Calculated properties

Calculations on BiSbTe$_{3}$ in #10 with PET-MAD-S 1.6+D3(BJ) (machine-learned potential) yield an energy of formation of -0.2 eV per atom.

Calculations on InSb$_{7}$ in #229 with DFT (PBE) yield an energy of formation of 0.2 eV per atom.

Calculations on a sheet of Bi$_{6}$SSe$_{2}$Te$_{6}$ with PET-OMAD-S (machine-learned potential) yield an energy of formation of -0.3 eV per atom.

Calculations on O$_{3}$ZnZr in #161 with SevenNet-l3i5+D3(BJ) (machine-learned potential) yield an energy of formation of -2.5 eV per atom.

With DFT-LDA, we obtain for WCrN2 in I4mm (remark: doubtful: it includes the strain energy of another functional's geometry) an energy of formation of -0.6 eV per atom.

With DFT (PBE), we obtain for AsCoPd in #62 an energy of formation of -0.3 eV per atom.

With DFT (PBE), we obtain for Ta2NbVN4 in Amm2 an energy of formation of -1.1 eV per atom.

Calculations on MgZnTe2 in P3m1 with PBEsol+D3(BJ) (remark: doubtful: it includes the strain energy of another functional's geometry) yield an energy of formation of -0.5 eV per atom.

With DFT (PBE), we obtain for SnPtS2Se2 in Pm (remark: doubtful: it includes the strain energy of another functional's geometry) an energy of formation of -0.4 eV per atom.

Calculations on HfSnO4 in I41/amd with SCAN (remark: doubtful: it includes the strain energy of another functional's geometry) yield an energy of formation of -2.6 eV per atom.

With WC, we obtain for Ga2AlNP2 in Imm2 (remark: doubtful: it includes the strain energy of another functional's geometry) an energy of formation of -0.4 eV per atom.

Calculations on GeO$_{4}$Zr in #88 with DFT (PBE) (remark: doubtful: it includes the strain energy of another functional's geometry) yield an energy of formation of -2.5 eV per atom.

Calculations on PtNiGeSi in Pmn21 with SevenNet-0 (machine-learned potential) yield an energy of formation of -0.5 eV per atom.

Calculations on CN$_{2}$Zr$_{3}$ in #71 with DFT (PBE) yield an energy of formation of -1.5 eV per atom.

With DFT (PBEsol), we obtain for AsGa$_{3}$In$_{3}$Sb$_{5}$ in #8 an energy of formation of -0.1 eV per atom.

Calculations on AlInO$_{6}$ScY in #146 with MACE-MPA-0 (machine-learned potential) yield an energy of formation of -3.0 eV per atom.

With DFT-LDA, we obtain for C$_{2}$InSbTi$_{4}$ in #187 (remark: doubtful: it includes the strain energy of another functional's geometry) an energy of formation of -0.8 eV per atom.

With r2SCAN meta-GGA, we obtain for PRu$_{2}$Sb in #31 (remark: doubtful: it includes the strain energy of another functional's geometry) an energy of formation of -0.3 eV per atom.

Calculations on GeO$_{4}$Sn in #65 with DFT (PBE) (remark: doubtful: it includes the strain energy of another functional's geometry) yield an energy of formation of -1.4 eV per atom.

Calculations on AgAlF$_{5}$K in #47 with PET-MAD-S 1.6 (machine-learned potential) yield an energy of formation of -3.0 eV per atom.

Calculations on BiSbSeTe$_{2}$ in #12 with DFT-LDA (remark: doubtful: it includes the strain energy of another functional's geometry) yield an energy of formation of -0.2 eV per atom.

Calculations on Ga2PAs in Pmc21 with LAK (remark: doubtful: it includes the strain energy of another functional's geometry) yield an energy of formation of -0.5 eV per atom.

Calculations on AlB2-type Al$_{2}$Th with BLYP (remark: doubtful: it includes the strain energy of another functional's geometry) yield an energy of formation of -0.5 eV per atom. Experiment gives it a formation enthalpy of -140 kJ/mol (298 K, direct synthesis calorimetry).

With PBE+D3(BJ), we obtain for AlInS$_{3}$ in #8 an energy of formation of -0.9 eV per atom.

Calculations on thortveitite (O$_{7}$Sc$_{2}$Si$_{2}$) in #12 with DFT (PBE) (remark: doubtful: it includes the strain energy of another functional's geometry) yield an energy of formation of -3.1 eV per atom.

With DFT (PBE), we obtain for MoO$_{12}$W$_{3}$ in #229 an energy of formation of -2.1 eV per atom.

With PET-OMAD-S (machine-learned potential), we obtain for SeTe$_{5}$Zn$_{6}$ in #115 an energy of formation of -0.4 eV per atom.

With DFT-LDA, we obtain for h-Al$_{2}$Ti an energy of formation of -0.5 eV per atom.

Calculations on NbS$_{3}$SeW in #25 with vdW-DF-cx yield an energy of formation of -1.1 eV per atom.

Calculations on AsGePZn in #160 with DFT (PBEsol) yield an energy of formation of -0.1 eV per atom.

Calculations on Ge$_{5}$MoSiW$_{2}$ in #5 with PET-MAD-S 1.6+D3(BJ) (machine-learned potential) yield an energy of formation of 0.0 eV per atom.

Calculations on HfS$_{4}$Sn in #74 with MS2 (remark: doubtful: it includes the strain energy of another functional's geometry) yield an energy of formation of -1.0 eV per atom.